According to PET-OMAD-S (machine-learned potential), 3C-carborundum ((111)-plane biaxial strain: +1.5%) has an atomic volume of 10.6 Å3/atom. Measurements on unstrained SiC (F-43m) find a volume of 10.35 Å³/atom (diffraction).
According to PBE, CrSeO6 (Pmma) has an atomic volume of 15.8 Å3/atom.
According to PBEsol, Ta2NaRbO6 (P4/mmm) has an atomic volume of 12.7 Å3/atom.
According to SevenNet-l3i5 (machine-learned potential), Ta2NaKSe6 (P4/mmm) has an atomic volume of 27.2 Å3/atom.